Task: estimate the BLYP result for Sr2SnZrO6 in Pmm2 (at 12 GPa).
Answer: calculated smallest direct gap 3.751 eV

Q: What does PBE give for Ge5Si9 in R3m, #160 (+3% biaxial strain in the (10-10) plane)?
A: The energy relative to the unstrained cell is 20.41 meV/atom and the mean in-plane stress, positive in tension is 4.829 GPa.

Task: estimate the PBE result for CoCu in R-3m, #166.
Answer: density of states within about 0.2 eV of the Fermi level 0.936 states/eV per atom, mean Fermi velocity 3.527 10⁵ m/s, spin polarisation near the Fermi level -64.03 % and largest spin moment on one atom 1.604 μB

Task: estimate the HSE06@PBE result for ordered In0.125Ga0.625Al0.25Se in P3m1, #156 (+3% biaxial strain in the (0001) plane).
Answer: calculated band gap 0.9 eV

Task: estimate the revPBE result for HfZrRuN3 in P21/m, #11 (on the lattice of HfZrNbN3).
Answer: calculated band gap 0.0 eV

Q: What does PBEsol+D3 give for orthorhombic barium dibromide in Pnma, #62?
A: The lowest optical phonon at the zone centre (negative if imaginary) is 31.77 cm⁻¹.

Q: What does PET-OMat-S (machine-learned potential) give for Sr3HfZr2O9 in P4/mmm (+1% uniaxial strain along [001])?
A: The energy relative to the unstrained cell is 1.246 meV/atom and the uniaxial stress, positive in tension is 2.738 GPa.

Q: What does PBEsol give for MgAl2SnO6 in R32, #155 (at 8 GPa)?
A: The hole mass (harmonic mean over directions) is 0.673 m_e.

Q: What does PBE+U give for Sr2FeTl2O6 in I4/mmm, #139?
A: The volume is 15 Å³ per atom.

Q: What does LDA give for MnNiP2S6 in C2, #5?
A: The largest spin moment on one atom is 3.871 μB.

Task: estimate the PBE result for TiNbCu2 in Pmm2, #25.
Answer: density of states within about 0.2 eV of the Fermi level 0.737 states/eV per atom and mean Fermi velocity 3.759 10⁵ m/s

Q: What does PET-OMat-S (machine-learned potential) give for CoSn in Pm-3m, #221?
A: The longitudinal speed of sound in a polycrystal is 3.835 km/s, the transverse speed of sound in a polycrystal is 1.350 km/s and the elastic Debye temperature is 182.4 K.

Q: What does PET-OMat-S (machine-learned potential) give for PtIrAl in P3m1, #156?
A: The bulk modulus is 214 GPa.

Task: estimate the PET-OMat-S (machine-learned potential) result for ZrNiSi2 in Pmn21 (+3% uniaxial strain along [001]).
Answer: energy relative to the unstrained cell 4.699 meV/atom and uniaxial stress, positive in tension 3.479 GPa

Experiment gives unstrained In2O3 (Ia-3) an electron mass of 0.3 m_e (density-of-states).
Q: What does BLYP give for In2O3 (indium sesquioxide) in Pbcn, #60 (+4.5% shear strain between [010] and [100])?
A: The mean electron effective mass is 0.12 electron masses.

Measurements on unstrained MoP (P-6m2) find a volume of 14.35 Å³/atom (diffraction).
Q: What does PET-MAD-S 1.6 (machine-learned potential) give for hexagonal molybdenum monophosphide (-3% biaxial strain in the (0001) plane)?
A: The volume is 14 Å³ per atom.